Simulation summary

We ran PBEsol on PbSi2C3 (P3m1) and found that its elastic constant C33 is 407.9 GPa and its elastic constant C44 is 93.73 GPa. We ran LDA on ordered Mg₀.₅Cd₀.₅S (#122) and found that its elastic constant C33 is 84.95 GPa and its elastic constant C44 is 27.41 GPa. When Sn2SSe3 (P3m1) is calculated with PBE+D3(BJ), the elastic constant C33 is 30.61 GPa and the elastic constant C44 is 10.87 GPa. We ran LDA on gallium aluminum antimonide (Ga₂AlSb₃) (#156) and found that its elastic constant C33 is 113.0 GPa and its elastic constant C44 is 28.59 GPa. When CdMg₃S₂Se₂ (#156) (at 8 GPa) is calculated with r²SCAN, the elastic constant C33 is 110.8 GPa and the elastic constant C44 is 9.64 GPa. When MgSnSSe (R3m) is calculated with LDA, the elastic constant C33 is 104.0 GPa and the elastic constant C44 is 45.14 GPa. We ran LDA on ordered InSe₀.₅S₀.₅ (#187) and found that its elastic constant C33 is 36.59 GPa and its elastic constant C44 is 11.00 GPa. We ran PBEsol on InAl₂As₂Bi (#156) (lattice parameters set to InAl₂As₂Sb values) and found that its elastic constant C33 is 103.5 GPa, its elastic constant C44 is 15.32 GPa, its Poisson's ratio (Hill average) is 0.352, its longitudinal speed of sound in a polycrystal is 3.846 km/s, its transverse speed of sound in a polycrystal is 1.836 km/s and its elastic Debye temperature is 206.2 K. We ran PBEsol on Ru4SiGe3 (R3) (on the lattice of Co4SiGe3) and found that its elastic constant C33 is 713.9 GPa, its elastic constant C44 is 158.9 GPa, its Poisson's ratio (Hill average) is 0.337, its longitudinal speed of sound in a polycrystal is 7.748 km/s, its transverse speed of sound in a polycrystal is 3.845 km/s and its elastic Debye temperature is 568.0 K. We ran r²SCAN on YScAlN3 (P3m1) and found that its elastic constant C33 is 450.6 GPa, its elastic constant C44 is 127.2 GPa, its Poisson's ratio (Hill average) is 0.252, its longitudinal speed of sound in a polycrystal is 8.652 km/s, its transverse speed of sound in a polycrystal is 4.981 km/s and its elastic Debye temperature is 731.3 K. When TiSe2 (P-3m1) (on the lattice of SnSe2) is calculated with LDA, the elastic constant C33 is 16.16 GPa, the elastic constant C44 is 8.77 GPa and the Poisson's ratio (Hill average) is 0.071. As measured, unstrained TiSe2 (P-3m1) has a C33 of 39 GPa and a C44 of 14.3 GPa. We ran PBE on Cs4TiGeCl12 (R-3m) and found that its elastic constant C33 is 15.37 GPa, its elastic constant C44 is 4.00 GPa, its Poisson's ratio (Hill average) is 0.285, its longitudinal speed of sound in a polycrystal is 2.194 km/s, its transverse speed of sound in a polycrystal is 1.203 km/s and its elastic Debye temperature is 124.4 K. When wurtzite Si₀.₅Ge₀.₅ (#186) is calculated with optB88-vdW, the elastic constant C33 is 180.2 GPa, the elastic constant C44 is 44.39 GPa, the Poisson's ratio (Hill average) is 0.197, the Vickers hardness (empirical estimate) is 8.431 GPa, the longitudinal speed of sound in a polycrystal is 6.217 km/s and the transverse speed of sound in a polycrystal is 3.819 km/s. When cadmium metastannate (CdSnO₃) (#155) is calculated with PBEsol, the elastic constant C33 is 203.8 GPa, the elastic constant C44 is 48.78 GPa, the Poisson's ratio (Hill average) is 0.356, the longitudinal speed of sound in a polycrystal is 5.505 km/s, the transverse speed of sound in a polycrystal is 2.605 km/s and the elastic Debye temperature is 372.4 K. Experimentally, CdSnO3 (perovskite structure, Pnma) has a longitudinal speed of sound of 6.33 km/s (polycrystal) and a transverse speed of sound of 3.38 km/s (polycrystal). We ran PBE on indium gallium sulfide (InGaS₃) (#148) and found that its elastic constant C33 is 122.1 GPa, its elastic constant C44 is 18.00 GPa, its Poisson's ratio (Hill average) is 0.352, its longitudinal speed of sound in a polycrystal is 4.929 km/s, its transverse speed of sound in a polycrystal is 2.354 km/s and its elastic Debye temperature is 286.7 K. When WZ indium(III) phosphide is calculated with vdW-DF-C09, the elastic constant C33 is 125.2 GPa, the elastic constant C44 is 24.03 GPa, the Poisson's ratio (Hill average) is 0.301, the Vickers hardness (empirical estimate) is 4.450 GPa, the longitudinal speed of sound in a polycrystal is 4.718 km/s and the transverse speed of sound in a polycrystal is 2.518 km/s. As measured, InP (F-43m) has a microindentation hardness of 4.1 GPa and a longitudinal speed of sound of 5.13 km/s. As measured, InP (zincblende, F-43m) has a Poisson's ratio of 0.37 (single crystal, 300 K, stress and strain within (111) plane, derived from measured elastic constants, ultrasound velocity) and a transverse speed of sound of 3.103 km/s (300 K, one of two shear modes). We ran PBE on barium strontium zirconium oxide (Ba₂SrZr₃O₉) (#123) and found that its elastic constant C33 is 297.1 GPa, its elastic constant C44 is 78.20 GPa, its Poisson's ratio (Hill average) is 0.250, its longitudinal speed of sound in a polycrystal is 6.838 km/s, its transverse speed of sound in a polycrystal is 3.946 km/s and its elastic Debye temperature is 529.9 K. We ran AM05 on hexagonal cadmium selenide and found that its elastic constant C33 is 78.77 GPa, its elastic constant C44 is 12.71 GPa, its Poisson's ratio (Hill average) is 0.361, its longitudinal speed of sound in a polycrystal is 3.559 km/s, its transverse speed of sound in a polycrystal is 1.658 km/s and its elastic Debye temperature is 180.8 K. In experiments on it, the C33 is 84.51 GPa (single crystal, 300 K), the C44 is 13.2 GPa, the Poisson's ratio is 0.37, the longitudinal speed of sound is 3.63 km/s, the transverse speed of sound is 1.622 km/s (polycrystal, 295 K, ultrasonic pulse-echo) and the Debye temperature is 181 K. When anatase-type zirconium oxide is calculated with PBE, the elastic constant C33 is 210.1 GPa and the elastic constant C44 is 21.44 GPa. When tin platinum sulfide (SnPtS₄) (#164) is calculated with rVV10, the elastic constant C33 is 33.12 GPa and the elastic constant C44 is 13.48 GPa. We ran PBE on calcium lead telluride (CaPbTe₂) (#123) and found that its elastic constant C33 is 94.66 GPa, its elastic constant C44 is 13.51 GPa, its Poisson's ratio (Hill average) is 0.256, its longitudinal speed of sound in a polycrystal is 3.341 km/s, its transverse speed of sound in a polycrystal is 1.913 km/s and its elastic Debye temperature is 194.9 K. We ran PBE on ordered Ga₀.₅Al₀.₅N (#160) (lattice parameters set to InAlN₂ values) and found that its elastic constant C33 is 214.4 GPa, its elastic constant C44 is 79.66 GPa, its Poisson's ratio (Hill average) is 0.091, its longitudinal speed of sound in a polycrystal is 7.187 km/s, its transverse speed of sound in a polycrystal is 4.820 km/s and its elastic Debye temperature is 662.5 K. When Mo2Se3Te (P-3m1) is calculated with PBE+D3(BJ), the elastic constant C33 is 66.11 GPa, the elastic constant C44 is 23.27 GPa and the Poisson's ratio (Hill average) is 0.199. We ran PBE+D3(BJ) on ordered GaTe₀.₅Se₀.₅ (#160) and found that its elastic constant C33 is 35.95 GPa, its elastic constant C44 is 10.35 GPa and its Poisson's ratio (Hill average) is 0.250. We ran PBE on trigonal tellurium (#154) and found that its elastic constant C33 is 63.55 GPa, its elastic constant C44 is 29.44 GPa, its Poisson's ratio (Hill average) is 0.213, its longitudinal speed of sound in a polycrystal is 2.589 km/s, its transverse speed of sound in a polycrystal is 1.564 km/s and its elastic Debye temperature is 157.3 K. In experiments on Te (P3221), the C33 is 70.8 GPa (trigonal, single crystal, 298 K), the C44 is 30.94 GPa (single crystal), the Poisson's ratio is 0.33 (hexagonal), the longitudinal speed of sound is 2610 m/s (hexagonal, 293 K), the transverse speed of sound is 1.41 km/s (polycrystal, 98% dense, ultrasonic pulse-echo) and the Debye temperature is 152 K (calorimetric, low-temperature limit). When wurtzite aluminium phosphide is calculated with PBE, the elastic constant C33 is 168.9 GPa, the elastic constant C44 is 37.59 GPa, the Poisson's ratio (Hill average) is 0.267, the Vickers hardness (empirical estimate) is 6.892 GPa, the longitudinal speed of sound in a polycrystal is 7.891 km/s and the transverse speed of sound in a polycrystal is 4.448 km/s. Experiment gives AlP (F-43m) a microindentation hardness of 5.5 GPa. When Rb2MgZnF6 (P4/mmm) is calculated with PBEsol, the elastic constant C33 is 128.8 GPa and the elastic constant C44 is 43.57 GPa. We ran PBE on KAg2NbS4 (I-42m) and found that its elastic constant C33 is 27.06 GPa, its elastic constant C44 is 9.46 GPa, its Poisson's ratio (Hill average) is 0.402, its longitudinal speed of sound in a polycrystal is 3.280 km/s, its transverse speed of sound in a polycrystal is 1.326 km/s and its elastic Debye temperature is 150.9 K. When Na₂ClF (#123) is calculated with LDA, the elastic constant C33 is 88.13 GPa, the elastic constant C44 is 14.83 GPa, the Poisson's ratio (Hill average) is 0.257, the longitudinal speed of sound in a polycrystal is 5.254 km/s, the transverse speed of sound in a polycrystal is 3.003 km/s and the elastic Debye temperature is 387.9 K. When ST12 germanium is calculated with LDA, the elastic constant C33 is 95.94 GPa, the elastic constant C44 is 55.88 GPa, the Poisson's ratio (Hill average) is 0.181, the Vickers hardness (empirical estimate) is 7.994 GPa, the longitudinal speed of sound in a polycrystal is 4.718 km/s and the transverse speed of sound in a polycrystal is 2.945 km/s. Experimentally, Ge (Fd-3m) has a Poisson's ratio of 0.207 (isotropic average of measured elastic constants), a longitudinal speed of sound of 5400 m/s (low frequency) and a transverse speed of sound of 3.1 km/s (293 K). Experimentally, Ge (diamond, Fd-3m) has a Knoop hardness of 780 kgf/mm² (300 K). When SnSi2Ge3 (P3m1) is calculated with PBE, the elastic constant C33 is 133.7 GPa, the elastic constant C44 is 39.52 GPa, the Poisson's ratio (Hill average) is 0.212, the Vickers hardness (empirical estimate) is 6.504 GPa, the longitudinal speed of sound in a polycrystal is 5.167 km/s and the transverse speed of sound in a polycrystal is 3.124 km/s. When PbSiC2 (P3m1) is calculated with PBEsol, the elastic constant C33 is 363.1 GPa and the elastic constant C44 is 70.87 GPa.